Task: estimate the r2SCAN meta-GGA result for CsOH in Cmc21.
Answer: unit-cell parameter b 11.447 Å and cell length c 4.505 Å

Q: What does r2SCAN meta-GGA give for orthorhombic PbBr$_2$?
A: The unit-cell parameter b is 4.743 Å.
In the lab, PbBr2 (Pnma) shows a = 8.068, b = 4.767, c = 9.466 Å (diffraction, on the paper's own axes).

Q: What does DFT (PBEsol) give for Ba6BiB3S12 in P21/c?
A: The unit-cell parameter b is 20.929 Å, the cell length c is 8.261 Å and the angle between the a and c axes is 101.47 deg.